{"formula": "rhombohedral RuH3", "sg": "R-3c", "xc": "PBE", "atomic volume [Å^3/atom]": 6}
{"formula": "pyrite-type RuS2", "sg": "Pa-3", "xc": "r²SCAN", "atomic volume [Å^3/atom]": 15, "experimental value": "volume 14.72 Å³/atom (diffraction)"}
{"formula": "CuPt-ordered In2PAs", "sg": "R3m", "case": "+1% uniaxial strain along [0001]", "xc": "r²SCAN", "strain energy [meV atom⁻¹]": 0.864, "uniaxial normal stress (compression negative) [GPa]": 1.032}
{"formula": "monoclinic Sc2GaAlO6", "sg": "Cm", "xc": "mBJ", "remark": "doubtful", "average electron effective mass [m_0]": 1.26}